HSE06 hybrid DFT run on Bi2Na3Se6V (space group C2/m) finished: calculated smallest direct gap = 1.46 eV, calculated E_g (with SOC) = 1.33 eV
HSE06 hybrid DFT run on BaS4Sm2 (space group Pnma) (remark: 4f levels left out) finished: calculated smallest direct gap = 2.55 eV
r²SCAN+rVV10 run on C14H15BrO4S (space group P-1) finished: calculated smallest direct gap = 3.72 eV
HSE06 hybrid DFT run on In2VBr5 (space group Fmm2) finished: calculated smallest direct gap = 2.22 eV
HSE06 hybrid DFT run on F5FeZn (space group P-1) finished: calculated smallest direct gap = 4.60 eV
HSE06 hybrid DFT run on F6Fr2RbSc (space group Fm-3m) finished: calculated smallest direct gap = 8.41 eV, calculated E_g (with SOC) = 8.20 eV, calculated E_g^dir (with SOC) = 8.20 eV
HSE06 hybrid DFT run on Fr2Ga2SeS3 (space group P1) finished: calculated smallest direct gap = 3.86 eV, calculated E_g (with SOC) = 3.80 eV, calculated E_g^dir (with SOC) = 3.81 eV
HSE06 hybrid DFT run on PbSc2S4 (space group Pnma) finished: calculated smallest direct gap = 2.61 eV, calculated E_g (with SOC) = 2.19 eV, calculated E_g^dir (with SOC) = 2.56 eV
GW (G0W0@r²SCAN) run on AlGeO3 (space group P-31m) finished: calculated smallest direct gap = 6.24 eV, quasi-particle pole strength at the valence band top = 0.81, renormalisation factor Z at the conduction-band minimum = 0.84, calculated E_g (with SOC) = 6.24 eV, calculated E_g^dir (with SOC) = 6.24 eV
HSE06 hybrid DFT run on ilmenite-type sodium metaniobate finished: calculated smallest direct gap = 5.66 eV, calculated E_g (with SOC) = 5.66 eV [experimental value: NaNbO3 (Pbcm): smallest direct gap = 4.45 eV (295 K, spectroscopic ellipsometry), band gap = 3.4 eV (approximate typical value)]
HSE06 hybrid DFT run on CsTi(SO4)2 (space group P-1) finished: calculated smallest direct gap = 3.00 eV
HSE06 hybrid DFT run on As4BeMgSn2 (space group I-4) finished: calculated smallest direct gap = 1.27 eV, calculated E_g (with SOC) = 1.15 eV, calculated E_g^dir (with SOC) = 1.15 eV